First-principles data

Q: What does r2SCAN+U give for MoCrAlO$_{6}$ (P4$_{2}$nm)?
A: The formation enthalpy is -2.43 eV per atom.

Task: estimate the DFT (r2SCAN) result for Sr4Pt5Cd (C2/m).
Answer: ω$_{log}$ (r2SCAN) 8.0 meV, r2SCAN London penetration depth λ$_{L}$ in the clean limit 72 nm, r2SCAN superconducting coherence length in the clean limit 658 nm, r2SCAN superconducting gap anisotropy on the Fermi surface 107 % and twice the first moment of the Eliashberg function α²F(ω) in r2SCAN 45 meV²

In experiments on IrTe2 (P-3m1), the plasma energy is 4.84 eV (roughly, in the basal plane, at 300 K, by optical reflectance, on a single crystal).
Q: What does r2SCAN+D4, from the Fermi surface give for IrTe2 (P-3m1)?
A: The average Drude plasma frequency is 4.99 eV.

Q: What does Boltzmann equation in PET-MAD, on a structure that the potential relaxed and DFT didn't give for AlBa$_{11}$Sb$_{3}$As$_{6}$ (Iba2) (temperature: 300)?
A: The coherence (tunnelling) conductivity normalised to total κ$_{L}$ at room temperature (BTE, MLIP force constants) is 68.77 %, the fractional four-phonon scattering rate Γ$_{4}$/Γ$_{tot}$ of heat-carrying phonons at room temperature from the Boltzmann transport equation (BTE) using an ML interatomic potential is 12.8 %, the phonon mean free path at 50% cumulative lattice thermal conductivity at room temperature (BTE, machine-learning potential) is 4.9 nm, the BTE-calculated a-axis lattice thermal conductivity κ$_{L}$ at room temperature using a machine learning potential (MLP) is 0.32 W/(m K), the MLIP-based phonon thermal conductivity in the b direction at room temperature from Boltzmann transport theory is 0.27 W/(m K) and the κ$_{L}$ along c at room temperature (MLIP-BTE) is 0.30 W/(m K).

Q: What does DFT (r2SCAN) give for the (001) surface of TcAlGe (P4/mmm)?
A: The surface formation energy is 1.61 J/m2.

Task: estimate the DFT (r2SCAN) result for TiScN$_{2}$ (C2/m).
Answer: electrical resistivity due to phonon scattering at room temperature in the direction of highest conductivity (r²SCAN plus any spin-orbit coupling correction) 15.74 μΩ cm

Q: What does DFT (r2SCAN) give for Ti$_{3}$SiN$_{2}$ (P6$_{3}$/mmc)?
A: The G is 138 GPa and the tensile modulus is 342 GPa.

Q: What does AMSET without the carriers' screening of phonons (r2SCAN's bands fitted to HSE06's, with spin-orbit coupling) give for MgAg$_{2}$GeTe$_{4}$ (I$\bar{4}$2m) (temperature: 600, bands: hse06, carriers: electrons, doping: 19)?
A: The AMSET electron drift mobility at T = 600 K is 220 cm²/(V s), the electron drift mobility along the second-best axis at T = 600 K from AMSET is 220 cm²/(V s), the relative contribution of polar optical phonons to electron scattering in the pure crystal at 600 K is 91 %, the polar optical phonon scattering rate of electrons in the pure crystal at 600 K is 32.7 per ps, the AMSET carrier mobility at an n-type doping level of 10¹⁹ cm⁻³ and T = 600 K is 120 cm²/(V s) and the electron conductivity σ$_{n}$ at 600 K (10¹⁹ electrons/cm³, AMSET) is 193 S/cm.